Computed values

Ni5Sc in P6/mmm, no. 191, uniaxially strained by -0.8% along [0001] by DFT (PBE) → volume 12.8 Å³/atom [lab value: unstrained Ni5Sc (P6/mmm): volume = 12.34 Å³/atom (diffraction)]
BaMnPBi in I4/mmm, no. 139 by MACE-MPA-0 (machine-learned potential) (remark: not the ground state) → volume 27.1 Å³/atom
ordered Mg0.2Zn0.8O in I-4m2, no. 119, biaxially strained by +3% in the (110) plane by DFT (PBEsol) → volume 12.0 Å³/atom
NiMg3O4 in Pm-3m, no. 221 by r2SCAN meta-GGA → volume 9.1 Å³/atom
ε-FeSi in P213 by SevenNet-0 (machine-learned potential) → volume 11.0 Å³/atom
Ruddlesden–Popper Nb2SrLi2O7 in I4/mmm, no. 139 by PET-OMat-S (machine-learned potential) → volume 12.3 Å³/atom [lab value: volume = 11.76 Å³/atom (diffraction)]
AlInCu2O4 in C2/m, no. 12, biaxially strained by -0.5% in the (001) plane by SevenNet-0 (machine-learned potential) → volume 12.2 Å³/atom
Zn3Sb2 in P42/nmc, no. 137 by DFT (PBEsol) → volume 24.1 Å³/atom
RuVBa2O6 in P4/mmm, no. 123 by PET-OMat-S (machine-learned potential) → volume 13.0 Å³/atom
PtNi2 in P-3m1 by DFT (PBE) → volume 12.8 Å³/atom
Cd4HgS5 in Cm by Stillinger-Weber (force field) → volume 24.9 Å³/atom
InY2N3 in Immm, no. 71 by PET-OMat-S (machine-learned potential) → volume 14.2 Å³/atom
In2GaAlN4 in Fmm2 by PET-OMat-S+D3(BJ) (machine-learned potential) → volume 13.2 Å³/atom
Pb2Cd2NiAu in F222, no. 22 by AM05 → volume 21.2 Å³/atom
PbBa2GeF12 in C2/m, no. 12, uniaxially strained by -4.5% along [010] by PW91 → volume 15.6 Å³/atom
Al5AgMoW in P4/mmm, no. 123, biaxially strained by +1.2% in the (100) plane by PET-MAD-S 1.6 (machine-learned potential) → volume 15.5 Å³/atom